Simulation summary

AuAgCo₂In₂ intermetallic (P6̄m2, hexagonal) by PBE (remark: not the ground state) → total magnetic moment per atom 0.45 μB/atom
FePtNi₆ intermetallic (Fm3̄m, cubic) by LDA → total magnetic moment per atom 0.85 μB/atom
Mn₂V₄Si₅ (manganese vanadium silicide) (Ibam, orthorhombic) by PBE → total magnetic moment per atom 0.00 μB/atom
Mn₃Co₃Pt₂ intermetallic (P4mm, tetragonal), -1.2% uniaxial strain along [110] by LDA (remark: not the ground state) → total magnetic moment per atom 1.98 μB/atom
VZr₂N₃ (vanadium zirconium nitride) (I4/mmm, tetragonal), on the lattice of HfZr2N3 by WC → total magnetic moment per atom 0.29 μB/atom
MoReS₄ (molybdenum rhenium sulfide) (P6̄m2, hexagonal) by r2SCAN → total magnetic moment per atom 0.15 μB/atom
NiGeC (F4̄3m, cubic), on the lattice of NiSiC by PBE → total magnetic moment per atom 0.00 μB/atom
VNbO₄ (vanadium niobium oxide) (Cmmm, orthorhombic), spins alternating (110) planes by PBEsol → total magnetic moment per atom 0.00 μB/atom
FeCoNi₂ intermetallic (R3m, rhombohedral) by PBEsol → total magnetic moment per atom 1.42 μB/atom
Nd₂NiO₄ (neodymium nickel oxide) (Fmmm, orthorhombic), at 10 GPa by PBEsol → total magnetic moment per atom 0.00 μB/atom
Mn₄Na₄PAs₃ (Pmm2, orthorhombic), spins alternating (100) planes by PBEsol → total magnetic moment per atom 0.00 μB/atom
MnFeCoSn intermetallic (F4̄3m, cubic), on the lattice of MnFeCoGa by PBE → total magnetic moment per atom 1.01 μB/atom [expt.: unstrained MnFeCoSn (alloy, F-43m): saturation moment per atom 1.01 μB (SQUID magnetometry)]